Calculated properties

Sb_Ti× in monoclinic TiSbTe (C2/m, monoclinic) (30 atoms per supercell, pure elements as reference) was studied in r2SCAN+D3(BJ) (remark: doubtful: it includes the strain energy of another functional's geometry), where its formation energy equals 3.52 eV.

Au_Ga in delafossite AgGaO₂ (R3̄m, rhombohedral) (1-in-7 replacement) was studied in r2SCAN, where its theoretical widest gap near the Fermi level equals 0.593 eV and its theoretical gap between filled and empty levels equals 0.593 eV. Experimentally, undoped AgGaO2 (R-3m) has an optical gap of 2.4 eV (powder, optical onset).

rhombohedral MgAg₄Al₂ (0001) (R3̄m, rhombohedral) (20.8 Å thin film) was studied in HSE06, where its theoretical band gap equals 0.00 eV.

I_Se in tetragonal MgIn₂Se₄ (I4̄, tetragonal) (1-in-20 replacement) was studied in PBEsol, where its substitution energy equals 0.91 eV.

MgY4In3 (I4/mmm) was studied in HSE06, where its theoretical band gap equals 0.00 eV.

orthorhombic Mo₂Si₃Ge (010) (Amm2, orthorhombic) (6.8 Å thin film) was studied in PBEsol, where its surface energy equals 2.27 J/m².

V_Ti× (5-fold site) in hexagonal Ti₅P₃ (P6₃/mcm, hexagonal) (32-atom supercell) was studied in HSE06, where its density of states within about 0.4 eV of the Fermi level equals 0.501 states/eV per atom.

A film with its surfaces parallel to the (010) planes of MgHgS₂ (~9 Å thick, indexed on the ordered crystal's axes, outermost Hg replaced by Zn) was studied in HSE06, where its electron affinity equals 3.79 eV.

orthorhombic Ru₃B (110) (Cmcm, orthorhombic) (13.3 Å thin film) was studied in PET-OMAD-S (machine-learned potential), where its surface energy equals 3.54 J/m².

The (11-20) surface of KLi2AcBi2 (P-3m1) (9.8 Å film) was studied in HSE06, where its theoretical band gap equals 1.05 eV.

Within HSE06, zircon-type LuVO₄ (100) (I4₁/amd, tetragonal) (3.5 Å thin film) is found to have an electron affinity of 3.11 eV.

In_Pd× (site 4 of 5) in tetragonal Pd₁₄InSb (P4/mmm, tetragonal) (32-atom supercell) was studied in PBEsol, where its density of states within about 0.4 eV of the Fermi level equals 0.956 states/eV per atom.

A neutral S vacancy (site 3 of 8) in WMo2SnS8 (P3m1) (36-atom cell) was studied in rVV10 (remark: doubtful: the cells may differ in a second way, such as a distortion that only some of them made, so their differences needn't come from the stated change), where its density of states within about 0.4 eV of the Fermi level equals 0.059 states/eV per atom.

rhombohedral CaCu₃SiGe₃O₁₂ (R3̄, rhombohedral) was studied in r2SCAN+rVV10, where its formation energy equals -1.86 eV per atom.

Within r2SCAN, orthorhombic AgCuAu₂Sn₂ (100) (Immm, orthorhombic) (6.0 Å thin film) (remark: doubtful) is found to have a density of states within about 0.2 eV of the Fermi level of 0.261 states/eV per atom.

V_Se× (site 2 of 2) in trigonal Sn₅S₆Se₄ (P3̄m1, trigonal) (45 atoms per supercell, pure elements as reference) was studied in SevenNet-0+D3(BJ) (machine-learned potential), where its formation energy equals 1.04 eV.

Within LDA, tetragonal AlAsS₄ (I4̄, tetragonal) (remark: doubtful: it relaxed to a cell whose proportions differ from the given one's by over 8%) is found to have a volume of 21.8 Å³ per atom.

A film with its surfaces parallel to the (101) planes of MgTi₂Ir₂ (with a thickness of about 11 Å, orientation given in the ordered crystal's own axes) was studied in PBEsol, where its work function equals 3.85 eV.

Within PBEsol, the (110) surface of chalcopyrite AgInSe2 (I-42d) (10.7 Å film) is found to have a surface energy of 0.33 J/m².

Sr2ZnAsSb (Cmc21) was studied in r2SCAN, where its formation energy equals -1.09 eV per atom.

monoclinic PdAg₂F₅ (110) (C2/c, monoclinic) (9.6 Å thin film) was studied in r2SCAN, where its electron affinity equals 5.50 eV.

Mg4NiAu2 (R-3m) was studied in HSEsol, where its density of states within about 0.2 eV of the Fermi level equals 0.301 states/eV per atom.

Within r2SCAN+SOC, V_Ir× (13-fold site) in tetragonal Ti₂Ir₆B (P4/mmm, tetragonal) (36 atoms per supercell, pure elements as reference) (remark: doubtful: it includes the strain energy of another functional's geometry) is found to have a formation energy of 1.16 eV.

Ni_Au (8-fold site) in monoclinic Sr₃Au₉Ag₂ (C2/m, monoclinic) (1-in-18 replacement) was studied in WC (remark: doubtful: it includes the strain energy of another functional's geometry), where its substitution energy equals 0.80 eV.